First-principles data

crystal & symmetry & case & functional & remark & cell volume per atom [Å3/atom] & experimental value \\
\hline
Rb2LiOCl & P4/mmm & - & MS0 & - & 24.1 & - \\
BaMo2O8Pb & I-4, no. 82 & - & r2SCAN & - & 15.8 & - \\
NaNO2 & Imm2 & - & LDA & - & 12.2 & volume 13.92 Å³/atom (diffraction) \\
F3In3SSe2 & R32, no. 155 & - & PET-MAD-S 1.6+D3(BJ) (machine-learned potential) & - & 18.1 & - \\
TaTiRh4Al6 & I4/mmm & - & optB88-vdW & - & 14.5 & - \\
Nb6Se4TaV & I4mm, no. 107 & - & r2SCAN+D3(BJ) & - & 18.4 & - \\
K2Ag2TiSe4 & C222 & - & r2SCAN & - & 28.0 & - \\
CuAg3Si2Se6 & P1 & at 1 GPa & PBEsol & - & 22.6 & - \\
Bi3S3SbTe3 & Pm, no. 6 & -1.6% uniaxial strain along [010] & SevenNet-0+D3(BJ) (machine-learned potential) & - & 28.9 & - \\
HgN2Si & I-42d, no. 122 & - & LDA & - & 11.8 & - \\
In2SnS5 & P1 & - & HISS & - & 30.0 & - \\
PtAl & Pnma & - & r2SCAN & doubtful: it relaxed to a cell whose proportions differ from the given one's by over 8% & 15.6 & - \\
CoO12Sc6 & R-3, no. 148 & - & HSE06 & - & 11.0 & - \\
S2SeZn3 & P31m, no. 157 & - & Stillinger-Weber (force field) & - & 21.0 & - \\
F6InLa & Fm-3m, no. 225 & - & SevenNet-l3i5 (machine-learned potential) & - & 21.8 & - \\
AgCo2Sc & P4/mmm, no. 123 & - & r2SCAN & - & 14.6 & - \\